Nb$_{2}$BiTe$_{3}$ [P$\bar{3}$m1] | LDA | calculated E$_{gap}$ 0.00 eV
MnCu4Al5 [P4/mmm] | PBEsol | spin polarization ratio near the Fermi energy -38.61 % | maximum atom-resolved spin moment 1.084 μ_B
PdNbSi [Pnma], under biaxial strain of -1% in the (001) plane | HSE12 | calculated E$_{gap}$ 0.00 eV
C$_{8}$H$_{6}$Se$_{2}$ [P2$_{1}$/c], using the C$_{8}$H$_{6}$S$_{2}$ cell parameters | HSE06+D3 | mean nearest-neighbor separation 1.213 Å | avg. NN distance at the Se site (2 neighbors) 1.858 Å
SnCdPb$_{6}$Se$_{8}$ [P2/m], -1.5% [100] uniaxial strain, lateral dimensions fixed | BEEF-vdW | strain energy per atom 1.674 meV atom⁻¹ | longitudinal stress in uniaxial tension (+) or compression (−) -1.149 GPa
Ga$_{2}$B$_{2}$P$_{3}$Sb [R3m] | HSE06 | unit cell dimension a 3.657 Å | unit-cell parameter c 36.23 Å | density ρ 4.461 g/cc | mean nearest-neighbor separation 2.116 Å | distance from gallium to the closest atom in its first coordination shell 2.290 Å | longest Ga bond length in the first coordination shell 2.344 Å
Al$_{6}$NiCo [R3m] | SevenNet-0 (machine-learned potential) | bulk modulus B 94 GPa
C$_{6}$H$_{7}$N$_{3}$OS [P2$_{1}$/c], external pressure of 2 GPa | r2SCAN+D3(BJ) | average volume per atom 9.2 Å³ per atom [experiment: C6H7N3OS (P21/c) at ambient pressure: volume = 10.95 Å³/atom (293 K, diffraction)]